HfTa2TiO8 (P2/m)
functional: WC
density of electronic states g(E) within roughly 0.4 eV on either side of the Fermi level: 0.422 states/eV per atom
spin polarization near the Fermi level: 39.40 %
maximum spin magnetic moment on a single atom: 0.695 μ_B

AlB2-type HfB₂ (P6/mmm, #191), uniaxially strained by +3% along [0001]
functional: DFT-LDA
remark: without LO-TO splitting
ω_max(Γ): 852 cm-1

monoclinic Ba₂ZrPbO₆ (C2/m, #12)
functional: GGA-PBEsol
50th-percentile optical transition energy: 7.271 eV

Mn3Al (P4/mmm)
functional: DFT-LDA
density of electronic states g(E) within roughly 0.2 eV on either side of the Fermi level: 1.113 states/eV per atom
Fermi velocity averaged over the Fermi surface: 2.039 10⁵ m/s

trigonal ordered Mo₀.₅W₀.₅S₁.₂₅Te₀.₇₅ (P3m1, #156)
functional: rSCAN
remark: doubtful: it includes the strain energy of another functional's geometry
enthalpy of formation: -0.61 eV/atom

monoclinic BaGe₂O₃ (C2/c, #15), under 2 GPa pressure
functional: GGA-PBEsol
onset energy of strong light absorption (abs. coeff. 10/μm): 2.322 eV
optical reflectivity at a wavelength of 589 nm: 22.43 %
index of refraction at 589 nm: 2.740
extinction coefficient κ (λ = 589 nm): 0.376
index of refraction at 193 nm: 1.868
extinction coefficient κ (λ = 193 nm): 0.974

monoclinic ordered Zr₀.₅Ti₀.₅Te₂ (P2/m, #10), uniaxial ε_[001] = +2%, ε_⊥ = 0
functional: rSCAN
calculated E_g: 0.00 eV

monoclinic C₆H₈N₂ (P2₁/c, #14)
functional: r²SCAN+D4
electron band mass: 2.11 m_0

SrCaY4O8 (F-43m)
functional: HSE
calculated E_g: 5.52 eV

3R-TaS₂, (0001) plane strained biaxially by +0.5%
functional: r²SCAN+D3(BJ)
mean atomic volume: 19.6 Å³ per atom
observed: unstrained TaS2 (Fmm2): volume 35.06 Å³/atom (diffraction)

orthorhombic BaCu₂SnS₄ (I222, #23), under 4 GPa pressure
functional: HSE
mean atomic volume: 22.0 Å³ per atom

hexagonal NiCu₆Ge (P6̄m2, #187)
functional: SCAN
remark: doubtful: it includes the strain energy of another functional's geometry
enthalpy of formation: 0.00 eV/atom

monoclinic Ag₉Zn₂ (C2/m, #12)
functional: GGA-PBEsol
enthalpy of formation: -0.03 eV/atom

ZrSnSi2O8 (I-4), -3% biaxial strain in the (001) plane
functional: r²SCAN
out-of-plane strain ε_⊥ for the (001) orientation: 3.564 %

tetragonal Sc₂Ti₂Ni₇Pd₅ (I4̄2m, #121), (001) plane strained biaxially by -1.5%
functional: GGA-PBEsol
density of electronic states g(E) within roughly 0.4 eV on either side of the Fermi level: 0.730 states/eV per atom
strain energy: 4.945 meV atom⁻¹
avg. in-plane stress (+ = tension): -4.027 GPa

tetragonal CrPd₃ (I4/mmm, #139)
functional: WC
net magnetic moment μ: 0.68 μB per atom

trigonal Al₆Se₅S (P3m1, #156), under 0.5 GPa pressure
functional: TASK
remark: doubtful
electron band mass: 0.55 m_0

Nb7Mo (P4/mmm)
functional: SevenNet-0 (machine-learned potential)
remark: without LO-TO splitting
ω_max(Γ): 179 cm-1

beta-BeO, (001) plane strained biaxially by -1%
functional: GGA-PBEsol
lowest optical phonon frequency at Γ (imaginary shown as negative): 175.7 cm-1
average electronic part of the relative permittivity: 3.045
directionally averaged long-wavelength refractive index: 1.745
optical anisotropy Δn (n_e − n_o): -0.011
observed: unstrained BeO (P63mc): size of the birefringence 0.014 (single crystal); unstrained BeO (alpha, P63mc): electronic permittivity 3 (300 K, approximate); unstrained BeO (bromellite (wurtzite type), P63mc): refractive index 1.719 (at 589 nm)

monoclinic Ba₂BiTaO₆ (C2/m, #12), (010) plane strained biaxially by -3%
functional: HSE
remark: doubtful
electron band mass: 0.51 m_0

orthorhombic Cr₃Au₅ (Cmmm, #65), under 6 GPa pressure
functional: r²SCAN
remark: not the ground state
mean atomic volume: 16.3 Å³ per atom

monoclinic C₅H₁₃O₃P (P2₁/c, #14), under 2 GPa pressure
functional: r²SCAN+rVV10
calculated minimum direct band gap: 5.912 eV

orthorhombic Lu₂CuN₃ (Immm, #71), using the La₂CuN₃ cell parameters
functional: PBEsol+DMFT
largest long-lived d-shell local moment in the paramagnetic state: 0.007 μ_B
largest unscreened (instantaneous) d-shell local moment: 0.522 μ_B
quasiparticle mass enhancement: 1.001

monoclinic WAlO₄ (C2/m, #12), (100) plane strained biaxially by +2%
functional: DD-r²SCANH
calculated E_g: 2.64 eV

trigonal W₂RuPd₂Si₄ (P3m1, #156)
functional: r²SCAN
elastic stiffness constant C33: 245.3 GPa
elastic stiffness constant C44: 51.35 GPa
VRH Poisson's ratio: 0.366
longitudinal wave speed c_L in a polycrystal: 5.176 km/s
transverse elastic wave velocity in the polycrystal: 2.380 km/s
Θ_D (elastic): 314.2 K

monoclinic Ba₄MgAgSn₄ (Cm, #8), shear strain of +2.25% between the [100] and [010] directions
functional: GGA-PBEsol
density of electronic states g(E) within roughly 0.2 eV on either side of the Fermi level: 0.470 states/eV per atom
strain energy: 1.091 meV atom⁻¹
shear stress σ_s: 0.472 GPa

cubic Sc₃InO (Pm3̄m, #221), uniaxially strained by +1.5% along [111]
functional: LDA (VWN)
density of electronic states g(E) within roughly 0.2 eV on either side of the Fermi level: 0.682 states/eV per atom

Ge3Bi2Te6 (R3m), -0.75% uniaxial strain along [11-20]
functional: rVV10
density of electronic states g(E) within roughly 0.4 eV on either side of the Fermi level: 0.245 states/eV per atom
strain energy: 0.224 meV atom⁻¹
axial stress under uniaxial loading (tensile positive): -0.296 GPa

tetragonal TaCo₂Ni (I4̄m2, #119), shear strain of +1.5% between the [100] and [001] directions
functional: GGA-PBEsol
density of electronic states g(E) within roughly 0.2 eV on either side of the Fermi level: 0.819 states/eV per atom
Fermi velocity averaged over the Fermi surface: 2.307 10⁵ m/s
spin polarization near the Fermi level: -45.89 %
maximum spin magnetic moment on a single atom: 0.899 μ_B
strain energy: 1.235 meV atom⁻¹
shear stress σ_s: 2.228 GPa

orthorhombic Ag₁₂CuAu (Cmmm, #65), uniaxially strained by +0.5% along [100]
functional: r²SCAN
first-shell Au bond distance (max.): 2.885 Å

rhombohedral Si₃Ge₆C (R3m, #160), uniaxially strained by +1% along [0001]
functional: r²SCAN
density of electronic states g(E) within roughly 0.2 eV on either side of the Fermi level: 0.052 states/eV per atom
strain energy: 1.127 meV atom⁻¹
axial stress under uniaxial loading (tensile positive): 1.891 GPa

TiAl3-type VPt₃
functional: GGA-PBEsol
mean atomic volume: 14.4 Å³ per atom
observed: volume 14.58 Å³/atom (diffraction)